Crystal	Space group	Case	observed	Method	Remark	Result
BiSb5Se2Te7	P3m1	S substituting for Se (3-fold site), 1 in 6	-	mBEEF	doubtful: it includes the strain energy of another functional's geometry	substitution energy 0.1 eV
AgCoY4	C2/c	(1 0 0) slab, 8.1 Å film	-	HISS	doubtful: it includes the strain energy of another functional's geometry	surface energy 1.0 J/m2
TaAs2	I4/mmm	(1 0 1) slab, 9.5 Å film	-	r²SCAN	doubtful	density of states within about 0.2 eV of the Fermi level 0.401 states/eV per atom
Pt3Ir3Rh2	C222	-	-	DFT-LDA	-	density of states within about 0.4 eV of the Fermi level 1.292 states/eV per atom
ZrRhCuIn	-	(110) film, about 9 Å thick, with Au for the outermost Cu	-	HSE	-	density of states within about 0.2 eV of the Fermi level 0.512 states/eV per atom
RbSr2TaO5	Immm	(010) surface, 9.4 Å film	-	GGA-PBEsol	-	electron affinity 3.3 eV
MoW3S4Te4	-	sheet	-	BEEF-vdW	-	ionization energy 5.3 eV
MoTiC	R3m	N substituting for C (site 2 of 2), 1 in 8	-	r²SCAN	-	substitution energy -1.3 eV
MgCd2Se2Te	P3m1	(11-20) surface, 8.7 Å film	-	HSE	-	theoretical smallest direct gap 2.465 eV
RbSn2Cl5	I4/mcm	Ga substituting for Sn, 12.5% Ga	-	r²SCAN	-	lattice constant a 8.105 Å; lattice constant c 14.35 Å; mean distance from the doped site to its 8 nearest neighbours 3.099 Å; change in volume per atom 0.212 %
YHBrI	P-3m1	sheet, 3 layers	-	HISS+SOC	doubtful	ionization energy 6.6 eV
CuAgTlAlS4	I-4	-	-	MACE-MPA-0+D3(BJ) (machine-learned potential)	-	elastic constant C44 25.61 GPa; highest zone-centre vibration of the computed cell 411.6 cm⁻¹; energy of mixing from Ag2TlAlS4 and Cu2TlAlS4 in the I-4 structure -2.990 meV/atom; Poisson's ratio (Hill average) 0.383; longitudinal speed of sound in a polycrystal 4.149 km/s; transverse speed of sound in a polycrystal 1.805 km/s
Al3InP3As	Cm	neutral P-on-Al antisite defect (site 3 of 3), 48-atom cell	-	GGA-PBEsol	-	theoretical widest gap near the Fermi level 0.775 eV; theoretical gap between filled and empty levels 0.176 eV
InY5Te4	I4/m	(0 0 1) slab, 9.1 Å film	-	HISS	doubtful: it includes the strain energy of another functional's geometry	surface energy 0.5 J/m2
PdRh2La2	Immm	(1 0 0) slab, 6.9 Å film	-	HSE	-	theoretical band gap 0.0 eV
L12 FeNi3	Pm-3m	-	ordered moment = 2.97 μB (for Fe, neutron diffraction)	r²SCAN	-	density of states within about 0.4 eV of the Fermi level 0.617 states/eV per atom; spin polarisation near the Fermi level -59.31 %; largest spin moment on one atom 3.141 μB
AuRhO2	P63/mmc	(10-10) surface, 13.3 Å film	-	HSE	-	electron affinity 4.2 eV
CoNbGe	Pnma	(0 1 0) slab, 7.4 Å film	-	r²SCAN+rVV10	-	surface energy 2.9 J/m2
Mg5S4Se	I4/mmm	-	-	r²SCAN	-	theoretical smallest direct gap 3.358 eV
Co5BSi2	I4/mcm	(101) surface, 3.8 Å film	-	GGA-PBEsol	-	surface energy 2.4 J/m2
avogadrite (KBF4)	-	(1 0 0) slab, 8.6 Å film	-	HSE	-	mean distance to the nearest neighbour 1.605 Å; distance between the film's outermost nuclei 8.059 Å; shortest distance between two atoms 1.382 Å
ZrTl4Te4	C2/m	(1 1 0) slab, 8.1 Å film	-	r²SCAN	-	electron affinity 3.6 eV
TiAs	P213	(0 0 1) slab, 5.0 Å film	-	r²SCAN	-	mean distance to the nearest neighbour 2.602 Å; distance between the film's outermost nuclei 3.262 Å; shortest distance between two atoms 2.602 Å
CuPtMg4	I422	neutral Cu vacancy, 48-atom cell, from the pure elements	-	HSE	doubtful: it includes the strain energy of another functional's geometry	defect formation energy 0.7 eV